KGdTe2 (R-3m, No. 166) | r2SCAN+rVV10 | net moment 0.00 μB/atom
tetragonal BaC2 (I4/mmm) | HSE06 | calculated band gap 2.87 eV
2H-CuGaO2 (P63/mmc) | HSE06 | calculated band gap 2.45 eV; vs experimental value: CuGaO2 (delafossite): optical gap = 3.6 eV (direct absorption edge)
Y16Al15CrO48 (P-1) | r2SCAN0 | energy of formation -3.69 eV/atom
Cu2MgSiTe4 (I-42m, No. 121) | PBEsol | volume 27.2 Å³/atom
CaTeO3 (calcium tellurite) (P2_1, No. 4) | a hybrid's calculation of manganese's light (HSE06 ΔSCF on r2SCAN+U's structure, scaled to measurement) | energy of Mn²⁺'s emission 1.674 eV
MgZnGe (P4/nmm, No. 129) | PBEsol | shear modulus 17 GPa | Young's modulus 48 GPa
ordered AgIn0.0625Ga0.9375Se1.5S0.5 (P1, No. 1) | HSE06 | net moment 0.00 μB/atom
HfNiBi (F-43m, No. 216), (110) facet, no spin | r2SCAN+rVV10 | work function 4.23 eV
Ti3TaC (C2/m, No. 12) | r2SCAN | density 7.39 g/cm³ | energy above competing phases 100 meV/atom | cohesive energy 6.28 eV/atom | states at Fermi level 1.02 per eV per atom
BaPdSn3 (I4mm, No. 107), (103) facet | r2SCAN | surface energy 0.68 J/m2
Ti2SiC MAX phase, (10-10) facet | r2SCAN | surface energy 1.93 J/m2
In2GeS (I-42d, No. 122), (211) facet | r2SCAN+rVV10 | surface energy 0.67 J/m2
Ni2Be (I4/mmm), interstitial C | r2SCAN | binding energy of one added C atom -1.13 eV | volume that one added C atom takes up 8.4 Å³ | change of the cell's net moment with one C atom added 0.31 μB
diamond-cubic Ge (Fd-3m), interstitial Na | the study of a defect (r2SCAN, against HSE06's band edges) | defect's formation energy in mid-gap, under the growth that favours it 1.48 eV | interstitial's formation energy in mid-gap, from its element 1.06 eV
Ba4Ru6O19 (I23, No. 197) | r2SCAN | calculated least direct gap 0.56 eV